Calculated properties

Crystal	Space group	Case	measured	Method	Cell volume per atom [Å3/atom]
ZnO	P6_3/mmc	-	ZnO (P63mc): volume = 11.90 Å³/atom (293 K, diffraction)	SevenNet-l3i5+D3(BJ) (machine-learned potential)	14.6
Ag2CuSn	Pmn2_1	at 5 GPa	-	DFT (PBEsol)	16.1
InSe	P6_3mc	-	-	DFT (PBE)	33.4
fluorite-type CoSi2	-	at 1.5 GPa	CoSi2 (Fm-3m) at ambient pressure: volume = 12.87 Å³/atom (diffraction)	LAK	12.6
InGaAl2Se6	R3	-	-	DFT (PBEsol)	21.8
Ge4SiC3	P3m1	at 1.5 GPa	-	DFT (r2SCAN)	13.8
HfZrO4	P2_1/c	-	-	PET-OMAD-S (machine-learned potential)	12.5
Cu3Au-type AuAg3	-	-	-	EAM (force field)	16.8